First-principles data

Ni3Zn3CrO8 [C2/m]; PBE+U; largest spin moment on one atom 2.120 μB
CoNi3Si8 [Pmmm, No. 47], +1% biaxial strain in the (001) plane; PBEsol; density of states within about 0.4 eV of the Fermi level 0.224 states/eV per atom
Ni4NbZrSi4 [Cmmm, No. 65]; PBEsol; density 6.773 g/cm³; mean distance to the nearest neighbour 2.354 Å; lattice constant a 5.154 Å; lattice constant b 9.813 Å; lattice constant c 5.151 Å; mean distance from the Nb site to its 16 nearest neighbours 2.938 Å
MgSnSSe [R3m, No. 160]; PET-OMAD-S (machine-learned potential); bulk modulus 61 GPa
Cs2GeCl3I3 [R3m]; PBE; volume 41.2 Å³ per atom
IrNi3Si8 [R-3m], -1.2% biaxial strain in the (0001) plane; PET-MAD-S 1.6 (machine-learned potential); volume 13.3 Å³ per atom
NbMoO5 [Amm2, No. 38]; RPBE; density of states within about 0.2 eV of the Fermi level 0.244 states/eV per atom; spin polarisation near the Fermi level 21.59 %; largest spin moment on one atom 0.551 μB
ordered SrZr0.5Hf0.5O3 [I4/m, No. 87]; SevenNet-l3i5 (machine-learned potential) (remark: without LO-TO splitting); top optical phonon 794 cm⁻¹
AuAlTeSe [Pmm2, No. 25]; PBE+D3(BJ); volume 23.7 Å³ per atom
Li4Cl3Br [C2/m], +1.2% biaxial strain in the (010) plane; PBE; energy relative to the unstrained cell 1.141 meV/atom; mean in-plane stress, positive in tension 0.798 GPa
ordered SrHf0.5Ti0.5O3 [P4/mmm, No. 123], at 4 GPa; PBEsol; lattice constant a 5.614 Å; lattice constant c 4.004 Å; density 6.547 g/cm³; mean distance to the nearest neighbour 2.125 Å; shortest distance from Sr to its first shell of neighbours 2.807 Å; longest distance from Sr to its first shell of neighbours 2.820 Å
zinc-blende hafnium nitride, -1.2% biaxial strain in the (001) plane; PET-MAD-S 1.6 (machine-learned potential); energy relative to the unstrained cell 3.095 meV/atom; mean in-plane stress, positive in tension -2.890 GPa
ordered Al0.5Ga0.5BN2 [Amm2, No. 38], -1% uniaxial strain along [001]; PBEsol (remark: doubtful); mean electron mass 0.67 electron masses
GeSc2Se2Te2 [I-4m2, No. 119], +0.75% uniaxial strain along [100]; r2SCAN; mean electron mass 0.39 electron masses
silica (SiO2) [Ama2, No. 40]; PBEsol; volume 15.5 Å³ per atom [observed: SiO2 (P3221): volume 12.58 Å³/atom (298 K, diffraction)]
Ba2CaOsO6 [Fm-3m], at 3 GPa; HSEsol; largest spin moment on one atom 0.919 μB
KNaSbNbO6 [Pmmm, No. 47]; SevenNet-l3i5 (machine-learned potential); volume 12.9 Å³ per atom
LaScTa2O8 [P2, No. 3]; PBE; mean distance from the Sc site to its 8 nearest neighbours 2.432 Å
Ta3Co2NiSi3 [P3m1]; PET-OMat-S (machine-learned potential); bulk modulus 175 GPa
Pt4S3Se5 [P3m1]; optB88-vdW; volume 20.8 Å³ per atom
BaCuPbO4 [I4mm, No. 107]; SevenNet-l3i5 (machine-learned potential); volume 14.8 Å³ per atom
Co2Al13Cd [Amm2], -1% biaxial strain in the (001) plane; PBE; volume 16.4 Å³ per atom
ScBN2 [Cm, No. 8], +1.6% biaxial strain in the (100) plane; PBEsol; lattice constant a 23.89 Å; lattice constant b 2.852 Å; lattice constant c 4.542 Å; density 3.602 g/cm³; mean distance to the nearest neighbour 1.710 Å; shortest distance from N to its first shell of neighbours 1.415 Å
HfSi7C8 [P3m1, No. 156]; AM05 (remark: doubtful: it includes the strain energy of another functional's geometry); energy of formation -0.17 eV per atom
Ti2CrC2N [I4mm, No. 107]; WC (remark: doubtful: it includes the strain energy of another functional's geometry); energy of formation -1.01 eV per atom
Hf3MoNb2N6 [P-3m1, No. 164]; PBEsol; energy of formation -1.41 eV per atom
ordered Zr0.25Ti0.75N [Cmmm, No. 65]; revPBE (remark: doubtful: it includes the strain energy of another functional's geometry); energy of formation -1.76 eV per atom
bismuth telluride (Bi2Te3), freestanding sheet, +0.75% biaxial strain in its plane; PBE; lowest optical phonon at the zone centre (negative if imaginary) 35.28 cm⁻¹
ordered Ga0.5Al0.5As0.5Sb0.5 [R3m, No. 160]; PBE; hole mass (harmonic mean over directions) 0.116 m_e
AlBN2 [R3m, No. 160], +2% biaxial strain in the (0001) plane; r2SCAN; mean electron mass 0.41 electron masses
In3Ga3As4Sb2 [Cm, No. 8]; PET-MAD-S 1.6+D3(BJ) (machine-learned potential); elastic Debye temperature 253.8 K
Y2Fe15Ga2 [R-3m]; PBE; net moment 1.48 μB per atom